Calculated properties

In experiments on K2PdCl4 (P4/mmm), the optical gap is 1.83 eV (single crystal, 8 K, optical absorption). With PBE0@PBE, we obtain for tetragonal potassium palladium(II) chloride [P4/mmm] a calculated smallest direct gap of 3.866 eV.

With HSEsol, we obtain for orthorhombic silicon(IV) sulfide (uniaxial strain ε = +2.4% along [100]) a calculated band gap of 3.72 eV.

With r2SCAN, we obtain for rosiaite (lead metaantimonate) a hole mass (harmonic mean over directions) of 0.678 m_e.

With PET-OMAD-S (machine-learned potential), we obtain for tetragonal TiTaNbAl5 [P4/mmm] (remark: without LO-TO splitting) a top optical phonon of 321 cm-1.

Calculations on tetragonal GaBAs2 [P-4m2] with PBEsol (remark: without LO-TO splitting) yield a top optical phonon of 607 cm-1.

Calculations on delafossite copper(I) gallium oxide [R-3m] (uniaxial strain ε = +2.4% along [0001]) with PBEsol (remark: doubtful) yield a lattice thermal conductivity across the c axis at 300 K of 20.05 W/(m K) and a lattice thermal conductivity along the c axis at 300 K of 37.76 W/(m K).

Calculations on trigonal lanthanum sesquiselenide [P-3m1] with PBEsol yield a lowest optical phonon at the zone centre (negative if imaginary) of 67.78 cm⁻¹, a mean lattice thermal conductivity at 300 K of 1.415 W/(m K), a lattice thermal conductivity across the c axis at 300 K of 1.160 W/(m K) and a mean lattice thermal conductivity at 300 K with a single isotope of each element of 1.418 W/(m K).

Calculations on rhombohedral aluminium carbide (uniaxial strain ε = +0.8% along [0001]) with PBEsol on HSE06 bands + spin-orbit coupling yield an electron mobility at 300 K (mean over directions) of 281.4 cm²/(V s), an electron mobility at 300 K (along the stress) of 170.2 cm²/(V s), an electron mobility at 300 K (across the stress, on average) of 336.9 cm²/(V s), a hole mobility at 300 K (mean over directions) of 23.30 cm²/(V s), a hole mobility at 300 K (along the stress) of 10.80 cm²/(V s) and a hole mobility at 300 K (across the stress, on average) of 29.55 cm²/(V s).

Measurements on NaCl (Fm-3m) find a volume of 22.19 Å³/atom (diffraction). With SCAN, we obtain for B1 table salt a volume of 21.5 Å³/atom.

Measurements on Y (P63/mmc) find a C13 of 21 GPa, a C33 of 76.9 GPa (295 K, measured values compiled by Hearmon), a C44 of 24.31 GPa (hcp, single crystal, 300 K), a Poisson's ratio of 0.243 (polycrystal, 295 K), a longitudinal speed of sound of 4.38 km/s and a transverse speed of sound of 2.38 km/s (293 K). With PBEsol, we obtain for hexagonal close-packed yttrium an elastic constant C13 of 24.14 GPa, an elastic constant C33 of 83.79 GPa, an elastic constant C44 of 26.02 GPa, a Poisson's ratio (Hill average) of 0.239, a longitudinal speed of sound in a polycrystal of 4.064 km/s and a transverse speed of sound in a polycrystal of 2.381 km/s.

With CHGNet 0.3.0 (machine-learned potential), we obtain for GaBNP [P3m1] (+3% biaxial strain in the (0001) plane) a volume of 12.7 Å³/atom.

As measured, K2SiF6 (Fm-3m) has a highest zone-centre phonon of 740 cm⁻¹ (powder, infrared absorption in Nujol mull). With PBEsol, we obtain for cubic potassium silicofluoride [Fm-3m] (remark: without LO-TO splitting) a top optical phonon of 724 cm-1.

Calculations on rhombohedral AgAuSn [R3m] with PET-MAD-S 1.6 (machine-learned potential) yield a volume of 20.4 Å³/atom.

Measurements on ZnTe (F-43m) find a band gap of 2.26 eV (298 K). With mBJ, we obtain for cubic zinc telluride [F-43m] a calculated band gap of 2.56 eV.

With MS2, we obtain for cubic Mg2AgRh [Fm-3m] a density of states within about 0.4 eV of the Fermi level of 0.376 states/eV per atom and an energy of mixing from MgRh and MgAg in the Pm-3m structure of -11.73 meV/atom.

Calculations on wurtzite germanium carbide [P63mc] with PET-OMAD-S+D3(BJ) (machine-learned potential) yield a mean lattice thermal conductivity at 300 K of 255.7 W/(m K), a lattice thermal conductivity across the c axis at 300 K of 262.2 W/(m K), a lattice thermal conductivity along the c axis at 300 K of 242.9 W/(m K) and a mean lattice thermal conductivity at 300 K with a single isotope of each element of 908.3 W/(m K).

In experiments on LaCo2B2 (I4/mmm), a = 3.611, c = 10.205 Å (300 K, synchrotron powder XRD). With PBEsol, we obtain for LaCo2B2 [I4/mmm] a lattice constant a of 3.558 Å, a lattice constant c of 10.13 Å, a density of 7.212 g/cm³ and a mean distance to the nearest neighbour of 2.183 Å.

With r2SCAN+D4, we obtain for trigonal Al2PSb [P3m1] a hole mass (harmonic mean over directions) of 0.281 m_e.

Calculations on tetragonal ZrHfO4 [I41/a] (with the lattice vectors of ZrGeO4) with PBEsol yield a hole mass (harmonic mean over directions) of 1.111 m_e.

Calculations on cubic Co3NiSi8 [Pm-3m] with PET-OMAD-S (machine-learned potential) yield a bulk modulus of 183 GPa.

When Na3Sb (hexagonal, P63/mmc) is measured, the band gap is 1.1 eV (n-type photocathode). With PBE+D3(BJ), we obtain for Na3As-type trisodium antimonide (biaxially strained by +2% in the (0001) plane, cell otherwise fixed) a calculated smallest direct gap of 0.408 eV.

With PBEsol, we obtain for tetragonal Zr2VCN2 [I4mm] (with the lattice vectors of Ti2VCN2) a mean distance to the nearest neighbour of 2.024 Å and a mean distance from the Zr site to its 6 nearest neighbours of 2.111 Å.

When CuAlO2 (R-3m) is measured, the bulk modulus is 200 GPa (high-pressure X-ray diffraction). Calculations on 3R-copper(I) aluminate with SevenNet-l3i5 (machine-learned potential) yield a bulk modulus of 172 GPa.

Calculations on NiAs-type AuSn (biaxially strained by +0.8% in the (11-20) plane) with r2SCAN yield a density of states within about 0.2 eV of the Fermi level of 0.320 states/eV per atom, a mean Fermi velocity of 11.88 10⁵ m/s, a Drude plasma energy (mean over directions) of 7.397 eV, a resistivity times mean free path, ρλ (mean over directions) of 11.25 10⁻¹⁶ Ω m², an energy relative to the unstrained cell of 1.028 meV/atom and a mean in-plane stress, positive in tension of 0.816 GPa.